MgZn3O4 [I-42m], +1% uniaxial strain along [100] | hybrid DFT (HSE06) | calculated energy gap: 3.04 eV [experiment: Mg0.25Zn0.75O (alloy, wurtzite, P63mc): band gap = 3.8 eV (film, 300 K, optical absorption)]
orthorhombic Al₂AsGa₃Sb₄ [No. 44], +0.75% uniaxial strain along [010] | r2SCAN+D4 | calculated energy gap: 0.62 eV
TiSi2C3 [P3m1] | GW (G₀W₀@r2SCAN) | calculated energy gap: 1.86 eV
hexagonal AsNTi₂ [No. 194], on the lattice of Ti2NP | DFT (LDA) | calculated energy gap: 0.00 eV
Be2MgHgSe4 [I-4], on the lattice of Be2CdHgSe4 | mTASK | calculated energy gap: 2.67 eV
cubic AgCuLaY [No. 216] | r2SCAN+SOC | calculated energy gap: 0.00 eV
NbNiGe [P4/nmm], on the lattice of ZrNiGe | DFT (r2SCAN) | calculated energy gap: 0.00 eV
CdI2-type S₂Si [No. 164] | HSE12s | calculated energy gap: 2.23 eV
Sn2Ge7Si3 [P3m1], +3% shear strain between [1-100] and [11-20] | DFT (r2SCAN) | calculated energy gap: 0.00 eV
orthorhombic HfN₂Ti [No. 51], on the lattice of HfMoN2 | hybrid DFT (HSE06) | calculated energy gap: 0.00 eV
rhombohedral HgMg₃Se₄ [No. 166] | hybrid DFT (HSE06) | calculated energy gap: 0.91 eV
rhombohedral S₅SeSn₃ [No. 146], -0.75% uniaxial strain along [11-20] | GLLB-SC | calculated energy gap: 2.31 eV
stannite Cu2HgSiTe4 [I-42m], +0.8% uniaxial strain along [100] | GW (G₀W₀@r2SCAN) | calculated energy gap: 0.48 eV
rhombohedral BaBiO₃, +0.75% biaxial strain in the (11-20) plane | DFT (PBEsol) (remark: doubtful: the gap is so narrow that the bands may be crossed or inverted) | calculated energy gap: 0.04 eV
Zr3HfZn4 [P4/mmm] | r2SCAN+SOC | calculated energy gap: 0.00 eV
hexagonal BiFS [No. 186] | DD-PBE0 | calculated energy gap: 2.52 eV
orthorhombic Al₂GaN₄Sc [No. 25], +1% biaxial strain in the (001) plane | DFT (r2SCAN) | calculated energy gap: 3.12 eV
rhombohedral Cl₆Na₂PbSn [No. 146] | DFT (r2SCAN) | calculated energy gap: 3.73 eV
GaAlNAs [R3m] | DFT (r2SCAN) | calculated energy gap: 0.00 eV
cubic TiW₄Zr [No. 216] | DFT (PBEsol) | calculated energy gap: 0.00 eV
Ta3NbW2Cu2 [Pmm2] | hybrid DFT (HSE06) | calculated energy gap: 0.00 eV
monoclinic CNRb [No. 9], on the lattice of KCN | DFT (PBEsol) | calculated energy gap: 4.87 eV
tetragonal As₂BeSi [No. 122], on the lattice of BeSiP2 | hybrid DFT (HSE06) | calculated energy gap: 1.34 eV
SnGe3S8 [P-4] | evGW0@r2SCAN | calculated energy gap: 3.91 eV
CdZnSSe [Pm] | DFT (LDA) | calculated energy gap: 0.72 eV [experiment: Cd0.5Zn0.5S0.5Se0.5 (wurtzite, P63mc): band gap = 2.43 eV (film, 300 K, optical transmission)]
chalcopyrite AlAs₂Ga | HSEsol | calculated energy gap: 2.01 eV
Y2Sc2Sn2N [I4/mmm] | HISS | calculated energy gap: 0.00 eV
B3 OZn, -2.4% uniaxial strain along [001] | PBEsol0 | calculated energy gap: 3.02 eV [experiment: unstrained OZn (zinc blende, F-43m): band gap = 3.27 eV]
InGaAl2Sb2As2 [Cm], +3.6% uniaxial strain along [010] | DFT (r2SCAN) | calculated energy gap: 0.65 eV
orthorhombic As₂Ga₄InP₃ [No. 44] | DD-RSH-CAM | calculated energy gap: 1.79 eV
monoclinic CaO₆Sb₂ [No. 12] | optPBE-vdW | calculated energy gap: 1.57 eV [experiment: CaO6Sb2 (layered structure, P-31m): band gap = 3.6 eV]
rhombohedral F₆RhZn [No. 148] | OFR2 | calculated energy gap: 0.00 eV